DFT results

As2 Hg1 O6 in P63/mcm, No. 193 by r²SCAN+rVV10 → ΔH_f -1.20 eV/atom
Ag1 Cl5 Pd1 Rb2 in P4/mmm, No. 123 by HSE06 → cell volume per atom 29.8 Å^3/atom
Pb1 Pd2 Sb1 in P-6m2, No. 187 by r²SCAN with spin-orbit coupling → r2SCAN average energy separation of spin-split bands at the Fermi level 74 meV
disodium cyanamide in C2/m, No. 12 by r²SCAN → theoretical min. direct gap 3.77 eV
Al3 Au2 Hf3 Ir1 in P3m1, No. 156 by r²SCAN → cell volume per atom 17.5 Å^3/atom
B1 strontium telluride by HSE06 → theoretical energy band gap 2.49 eV [measured: smallest direct gap 3.6 eV (optical spectroscopy)]
Ga1 In1 N2 in Pna21, No. 33 by DD-RSH-CAM with spin-orbit coupling → theoretical energy by which the lowest direct gap exceeds the band gap with the DD-RSH-CAM functional 0.00 eV
bismuth chloride in P63/mmc, No. 194 by the Bethe-Salpeter equation (on r²SCAN's bands) → E_b^BSE (lowest singlet exciton) 0.982 eV, singlet–triplet exchange splitting of the lowest exciton 717.2 meV
ZnScAlO4 in R3m by r²SCAN → ion-clamped dielectric constant 3.76, wavenumber of the softest optical phonon 112 1/cm, highest optical phonon frequency for q → 0 including the nonanalytic term 778 1/cm, refractive index for light polarised along the slowest principal axis 1.96, largest principal value of Z*(Sc) 4.18 e
Si2CN2H2 in Cmc21 by r²SCAN+D4 → ΔH_f -0.77 eV/atom
Cu2 K1 O2 Tl1 in Imm2, No. 44 by r²SCAN → density ρ 5.91 g/cm3, formation energy ΔE_cp relative to the most competing phases 2 meV per atom, crystal binding energy relative to isolated atoms 3.58 eV/atom
Li1 Se1 Tl1 in P4/nmm, No. 129 by r²SCAN → Fröhlich α_h 3.29, large-polaron binding energy E_p (holes) 48.5 meV, ⟨ħω_LO⟩ 14 meV, high-frequency dielectric constant ε_∞ used in the polaron model 7.65, ε_static (polaron model input) 46.2
lead bismuth oxybromide in I4mm, No. 107 by HSE06 with spin-orbit coupling → valley splitting at the valence band maximum (HSE06) 53 meV, difference between the minimum direct gap and the fundamental gap (HSE06+SOC) 0.30 eV
alpha-BaCu2S2 by DD-r²SCANH with spin-orbit coupling → theoretical energy band gap 2.13 eV [measured: band gap 2.3 eV (α)]
F2 O5 Sc2 U1 in Cmmm, No. 65 by HSE06 → theoretical energy band gap 3.93 eV
NaCu2TaS4 in P-42m by r²SCAN+rVV10 → ΔH_f -0.87 eV/atom